| compound | symmetry | case | method | remark | result | measured |
|---|---|---|---|---|---|---|
| Al3IrLa | I4mm | (100) slab, 4.3 Å thick film | HSE06 | - | density of states within about 0.2 eV of the Fermi level 0.417 states/eV per atom | - |
| CuAsO4 | I-4 | gold on the copper site, site fraction 1/4 | HSE06 | doubtful | theoretical widest gap near the Fermi level 2.188 eV | - |
| Al2NbHf3 | P-3m1 | (10-10) slab, 8.3 Å thick film | r2SCAN+D3(BJ) | - | density of states within about 0.2 eV of the Fermi level 0.849 states/eV per atom | - |
| Mo4C3Si | Pmm2 | boron on the carbon site (site 2 of 3), x_B = 8.33% | r2SCAN | - | lattice constant a 2.973 Å; lattice constant b 6.005 Å; lattice constant c 5.190 Å; mean distance from the doped site to its 6 nearest neighbours 2.344 Å; change in volume per atom 0.441 % | - |
| RbVBr3 | P63/mmc | (10-10) surface, 19.0 Å film | PBEsol+DMFT | - | largest lasting moment of a d shell in the paramagnet 2.966 μB; largest instantaneous moment of a d shell 3.051 μB | - |
| Ca2RbCs3H8 | Amm2 | - | MACE-MPA-0+D3(BJ) (machine-learned potential) | - | shear modulus (Hill average) 12.68 GPa; Young's modulus (Hill average) 32.35 GPa; highest zone-centre vibration of the computed cell 1271 cm⁻¹; energy of mixing from Cs2CaH4 and Rb2CaH4 in the I4/mmm structure 2.156 meV/atom; Poisson's ratio (Hill average) 0.275; longitudinal speed of sound in a polycrystal 3.625 km/s | - |
| Ni8InSn2 | Immm | (001) surface, 5.5 Å film | r2SCAN | - | mean distance to the nearest neighbour 2.513 Å; distance between the film's outermost nuclei 3.604 Å; shortest distance between two atoms 2.482 Å | - |
| Nb3S4 | P6_3/m | titanium on the niobium site, site fraction 1/12 | MS1 | doubtful: it includes the strain energy of another functional's geometry | substitution energy -0.7 eV | - |
| Zn2CdSeTe2 | I-4m2 | (100) slab, 8.6 Å thick film | HSEsol | doubtful: it includes the strain energy of another functional's geometry | surface energy 0.3 J/m2 | - |
| Li2TiTeO6 | R3 | Mn substituting for Li (3-fold site), 1 in 8 | r2SCAN | doubtful: the moment doesn't fit the electron count, so bands are partly filled on this k-mesh | net spin moment of the cell 4.89 μB; largest spin moment on one atom 4.222 μB | - |
| TaHfSc2C4 | P2/m | neutral scandium-on-hafnium antisite, 32 atoms per supercell, pure elements as reference | PET-MAD-S 1.6 (machine-learned potential) | - | formation energy 1.6 eV | - |
| In4Al2NP5 | Pm | Si substituting for P (site 4 of 5), 1 in 10 | vdW-DF-cx | doubtful: the moment doesn't fit the electron count, so bands are partly filled on this k-mesh | theoretical gap between filled and empty levels 0.000 eV | - |
| Al2GaIn3As6 | Cm | neutral missing aluminum atom (site 1 of 2), 36-atom simulation cell | r2SCAN | doubtful: the moment doesn't fit the electron count, so bands are partly filled on this k-mesh | net spin moment of the cell 1.555 μB; largest spin moment on one atom 0.301 μB | - |
| half-Heusler CuMgSb | - | - | LDA | - | density of states within about 0.4 eV of the Fermi level 0.154 states/eV per atom | - |
| alpha-PbO2-type MgF2 | - | - | HSE06 | - | theoretical widest gap near the Fermi level 9.569 eV; theoretical gap between filled and empty levels 9.569 eV | MgF2 (P42/mnm): band gap = 12.4 eV (reflectance) |
| AsO2 | Pnma | sheet, 2 layers | HSEsol | - | theoretical band gap 5.3 eV | - |
| HgRhMg5 | C2/m | - | HSE06 | - | density of states within about 0.4 eV of the Fermi level 0.372 states/eV per atom | - |
| Nb4LaLi3O12 | Im-3 | zinc on the lithium site, site fraction 1/6 | SCAN+rVV10 | - | density of states within about 0.4 eV of the Fermi level 0.238 states/eV per atom | - |
| Al2InTi3 | P4/mmm | - | r2SCAN+SOC | - | density of states within about 0.4 eV of the Fermi level 0.767 states/eV per atom | - |
| V5Ti | C2/m | (110) slab, 3.6 Å thick film | HSEsol | doubtful: it includes the strain energy of another functional's geometry | surface energy 2.8 J/m2 | - |
| NbNi3Se4 | P-43m | Pt substituting for Ni, 1 in 12 | r2SCAN+rVV10 | doubtful: the moment doesn't fit the electron count, so bands are partly filled on this k-mesh | theoretical gap between filled and empty levels 0.000 eV | - |
| TiCl2 | C2/m | free-standing 2D crystal, 1-layer | HSE06+D3 | - | mean distance to the nearest neighbour 2.433 Å; height between the outermost atoms 3.516 Å; lattice constant a 3.197 Å; lattice constant b 5.842 Å | - |
| IrK2O4 | C2/m | (001) slab, 11.6 Å thick film | PBEsol | - | density of states within about 0.2 eV of the Fermi level 0.587 states/eV per atom; spin polarisation near the Fermi level 94.31 %; largest spin moment on one atom 0.359 μB | - |
| HfLa2MgO6 | R-3 | (11-20) slab, 8.6 Å thick film | HSE06 | - | electron affinity 1.6 eV | - |
| AgBO2 | C2/c | (001) slab, 9.5 Å thick film | HSE06 | - | surface energy 0.5 J/m2 | - |
| HgZnCd3SeTe4 | Pm | - | PET-MAD-S 1.6 (machine-learned potential) | - | transverse speed of sound in a polycrystal 1.572 km/s; elastic Debye temperature 164.6 K | - |
| Pt10AlTiP2 | I4/mmm | - | MACE-MPA-0 (machine-learned potential) | - | bulk modulus 219 GPa | - |
| VTi3Te8 | R-3m | neutral nitrogen interstitial, 24-atom simulation cell | r2SCAN+D3(BJ) | - | largest shift of a host atom 0.639 Å | - |
| ZnPdRhY | F-43m | (110) slab, 11.4 Å thick film | HLE17 | - | density of states within about 0.2 eV of the Fermi level 0.484 states/eV per atom | - |
| NbWGe4 | C2/m | - | SevenNet-l3i5 (machine-learned potential) | - | volume 16 Å³/atom | - |
| TaP | I4_1md | (100) slab, 5.0 Å thick film | r2SCAN | - | work function 4.8 eV | - |
| AgIn3 | P-6m2 | - | PBEsol | - | theoretical band gap 0.0 eV | - |